At the BLYP level, NaFeO2 (C2/m) ((001) biaxial strain, ε = +1.5%) shows a largest spin moment on one atom of 3.853 μB. In experiments on unstrained NaFeO2 (β, Pna21), the ordered moment is 4.2 μB (for Fe, 290 K).

According to r²SCAN, Ag3VO4 (I-42m) has a hole mass (harmonic mean over directions) of 1.518 m_e.

According to GGA-PBE, Hf3N2 (R3m) ((0001) biaxial strain, ε = -0.75%) has a density of states within about 0.2 eV of the Fermi level of 0.560 states/eV per atom, an energy relative to the unstrained cell of 1.848 meV/atom and a mean in-plane stress, positive in tension of -2.926 GPa.

At the PBE+D3(BJ) level, Al4Te2SeS (P3m1) shows a volume of 26.6 Å³ per atom.

At the r²SCAN level, SrZnO2 (Pnma) shows an energy of formation of -2.32 eV per atom.

At the PBE+D3(BJ) level, ZrCl4 (P2/c) ((010) biaxial strain, ε = +0.75%) shows a static permittivity of 6.1.

According to GGA-PBE, CaCu5 (P6/mmm) has a volume of 15.4 Å³ per atom.

According to rVV10, ReAg2Cl6 (R-3) (remark: not the ground state) has a hole mass (harmonic mean over directions) of 1.706 m_e and a largest spin moment on one atom of 1.741 μB.

According to DFT-LDA, Si2GeN4 (P21/m) has a volume of 11.0 Å³ per atom.

According to PBE+D3(BJ), AlBP2 (P-3m1) has a lattice constant a of 3.260 Å.

At the r²SCAN level, CdO (Fm-3m) shows a density of 8.185 g/cm³, a mean distance to the nearest neighbour of 2.353 Å, a lattice constant a of 4.706 Å and a mean distance from the Cd site to its 6 nearest neighbours of 2.353 Å. In experiments on it, the density is 8.15 g/cm³ (rock-salt) and a = 4.7 Å.

At the HSE level, a 2D sheet of CoCl2 (both in-plane lattice constants changed by +1.2%) shows a net moment of 1.00 μB per atom.

According to GGA-PBE, SnCSi2O8 (P3) (constrained to the GeCSi2O8 lattice) has a hole mass (harmonic mean over directions) of 2.256 m_e.

At the MACE-MPA-0 (machine-learned potential) level, thiospinel CuTi2S4 ((001) biaxial strain, ε = +2%) shows a volume of 18.3 Å³ per atom. In experiments on unstrained CuTi2S4 (Fd-3m), the volume is 17.89 Å³/atom (293 K, diffraction).

At the DFT-LDA level, MgHfO3 (P4mm) (remark: doubtful: the cell is unstable against strain in DFT) shows an elastic constant C11 of 251.3 GPa, an elastic constant C12 of 28.31 GPa, an elastic constant C13 of 112.0 GPa, an elastic constant C33 of 179.9 GPa and an elastic constant C44 of -95.26 GPa.

According to GW (G0W0 from PBE), ordered Sc0.5Al0.5N (P4/mmm) has a theoretical band gap of 1.64 eV.

At the SevenNet-0 (machine-learned potential) level, Ta4Ti3C7 (Cm) shows a bulk modulus of 280 GPa.

At the GGA-PBEsol level, a 2D sheet of ordered Hf0.5Zr0.5S2 (uniaxial ε = +1.6% along the shortest lattice translation) (remark: without LO-TO splitting) shows a top optical phonon of 330 cm⁻¹.

According to SCAN, LiCuO2 (R-3m) (remark: not the ground state) has a largest spin moment on one atom of 0.999 μB.

At the GGA-PBEsol level, Zn4Te2SSe (Amm2) (P = 4 GPa) shows a volume of 22.8 Å³ per atom.

At the GW (G0W0 from PBEsol) level, In4Te2SeS (P3m1) (remark: doubtful: the step to a band edge, which was taken from another method's bands, may not hold here) shows a theoretical band gap of 0.00 eV.

According to MACE-MPA-0+D3(BJ) (machine-learned potential), fluorite-type SiO2 (Fm-3m) has an energy relative to the P3221 structure of 1052 meV/atom.

At the PET-OMat-S (machine-learned potential) level, RbCuMnN2 (P-4m2) (P = 4.5 GPa) shows a volume of 15.5 Å³ per atom.

According to GGA-PBE, TaMo (Pm-3m) (+3.6% shear strain between [001] and [110]) has a lowest optical phonon at the zone centre (negative if imaginary) of 216.8 cm⁻¹.

According to BLYP, GeMoSi (P-62m) (at 3 GPa) has a density of states within about 0.2 eV of the Fermi level of 0.625 states/eV per atom.

According to GGA-PBEsol, anatase-type ZrO2 (I41/amd) (+1% uniaxial deformation along [001], cell otherwise fixed) has a lowest optical phonon at the zone centre (negative if imaginary) of 127.6 cm⁻¹, a mean electronic relative permittivity of 4.476, a long-wavelength refractive index (mean over directions) of 2.116 and a birefringence (extraordinary less ordinary index) of -0.048. When unstrained ZrO2 (baddeleyite, P21/c) is measured, the size of the birefringence is 0.07 (greatest minus least index). When unstrained ZrO2 (phase not stated) is measured, the electronic permittivity is 4.8 (from refractive index squared) and the refractive index is 2.13.

According to GGA-PBEsol, Fe2CoNi (P4/mmm) ((001) biaxial strain, ε = +1%) has a net moment of 1.99 μB per atom.

At the MACE-MPA-0 (machine-learned potential) level, CrFeNiCu (P4mm) shows a lowest optical phonon at the zone centre (negative if imaginary) of 122.0 cm⁻¹.

At the r²SCAN level, Sc3HfRu8 (R3m) shows a density of states within about 0.4 eV of the Fermi level of 0.964 states/eV per atom.

According to GGA-PBE, CuO (P42/mmc) ((001) biaxial strain, ε = -0.8%) has a density of states within about 0.2 eV of the Fermi level of 0.559 states/eV per atom, a mean Fermi velocity of 2.968 10⁵ m/s, an energy relative to the unstrained cell of 1.308 meV/atom and a mean in-plane stress, positive in tension of -1.469 GPa.

According to GGA-PBEsol, Ba3Au2 (R-3) (P = 1 GPa) has a density of states within about 0.4 eV of the Fermi level of 0.841 states/eV per atom.

According to rVV10, cubic PdSe2 ((111) biaxial strain, ε = +1.6%) has a volume of 21.6 Å³ per atom. In the lab, unstrained PdSe2 (Pbca) shows a volume of 21.20 Å³/atom (diffraction).